Simulation summary

Within PBE+rVV10L, zincblende niobium mononitride is found to have a volume of 13.7 Å³/atom. In experiments on NbN (Fm-3m), the volume is 10.47 Å³/atom (diffraction).

CdHg₄Se₅ in No. 119 was studied in Stillinger-Weber (force field), where its volume equals 28.1 Å³/atom.

NiNbS₄ in No. 187 (under biaxial strain of -1.2% in the (0001) plane) was studied in PBE+D3(BJ), where its volume equals 17.3 Å³/atom.

Within DFT-PBEsol, zinc-blende MgSe in F-43m is found to have a volume of 26.2 Å³/atom.

WS₃ (tungsten trisulphide) in No. 221 (under biaxial strain of +3% in the (001) plane) was studied in SevenNet-0 (machine-learned potential), where its volume equals 26.4 Å³/atom.

Within DFT-r2SCAN, SrSbP in No. 129 is found to have a volume of 29.1 Å³/atom.

LiTl₂InF₆ in No. 225 ([001] axis strained uniaxially by -1%) was studied in DFT-PBE, where its volume equals 15.8 Å³/atom.

dhcp elemental silver (P63/mmc starting geometry) was studied in AM05, where its volume equals 16.7 Å³/atom. When it is measured, the volume is 18.04 Å³/atom (diffraction).